First-principles data

Formula	Space group	Case	Method	Volume [A^3/atom]	measured
diamond cubic tin	-	external pressure of 4 GPa	PBE	34	Sn (Fd-3m) at ambient pressure: volume 34.19 Å³/atom (diffraction)
zinc-blende GaAs	F-43m	+3% biaxial strain in the (001) plane	PBEsol	23	unstrained GaAs (F-43m): volume 22.59 Å³/atom (diffraction)
fluorite-type nickel disilicide	-	-	r2SCAN	13	volume 13.17 Å³/atom (diffraction)
Cu3Pt	Pm-3m	external pressure of 9 GPa	PW91	12	-
AlRuNi	P3m1	-	PBEsol	13	-
NaAlSi	P4/nmm	-	r²SCAN+rVV10	20	volume 21.03 Å³/atom (diffraction)
aluminum nitride	-	under biaxial strain of -1.5% in the (0001) plane	LDA	10	unstrained AlN (P63mc): volume 10.43 Å³/atom (diffraction)
antifluorite Li2Se	Fm-3m	-	r2SCAN	18	volume 18.05 Å³/atom (diffraction)
Al2CaSi2	P-3m1	-	PET-OMAD-S (machine-learned potential)	21	volume 21.11 Å³/atom (diffraction)
HAlO2	Pmn21	-	r²SCAN+rVV10	7	volume 7.05 Å³/atom (diffraction)
In2Cu	P-3m1	-	WC	20	-
TaMo5Pt2	P-4m2	-	PET-OMat-S (machine-learned potential)	16	-
MoNb2B6	R-3m	-	vdW-DF-C09	9	-
tetragonal magnesium hydride	-	external pressure of 5 GPa	PBEsol	9	MgH2 (P42/mnm) at ambient pressure: volume 10.27 Å³/atom (diffraction)
B2NP	I-42d	under biaxial strain of +1.5% in the (110) plane	SevenNet-0 (machine-learned potential)	9	-
YCd	Pm-3m	-	r2SCAN	26	volume 25.72 Å³/atom (diffraction)
MoTiC	P3m1	-	PBE	13	-
D022 NbAl3	I4/mmm	-	PBEsol	16	-
silicon carbide	P-6m2	under biaxial strain of -0.5% in the (0001) plane	rev-vdW-DF2	14	unstrained SiC (24-layer polytype, R3m): volume 10.37 Å³/atom (diffraction)
ordered Mg0.5Zn0.5O	R-3m	under biaxial strain of +1.5% in the (0001) plane	r²SCAN+D3(BJ)	10	-
TaHf2C3	P-3m1	-	PBEsol	12	-
Cu2AgSb	P-6m2	-	vdW-DF-cx	18	-
antiperovskite Sr3NSb	Pm-3m	-	LAK	29	-
zinc telluride	-	under biaxial strain of +1.5% in the (001) plane	PBE	30	unstrained ZnTe (F-43m): volume 28.22 Å³/atom (diffraction)
Rh3Pd	Pm-3m	-	r²SCAN+rVV10	14	-
Al3Pt2	P-3m1	-	MACE-MPA-0 (machine-learned potential)	16	-
smithsonite (zinc carbonate)	-	-	MACE-MPA-0 (machine-learned potential)	10	volume 9.39 Å³/atom (diffraction)
Li2CN2	I4/mmm	-	PET-OMat-S (machine-learned potential)	12	volume 11.78 Å³/atom (diffraction)
tungsten	P6/mmm	-	AM05	16	W (Im-3m): volume 15.85 Å³/atom (diffraction)
AuLi3	Fm-3m	ε_[001] = -1.5%, uniaxial	r2SCAN	15	unstrained AuLi3 (Fm-3m): volume 15.64 Å³/atom (diffraction)
BAlN2	R-3m	-	PBEsol	7	-
Nowotny–Juza MgLiAs	-	external pressure of 5 GPa	MS2	18	-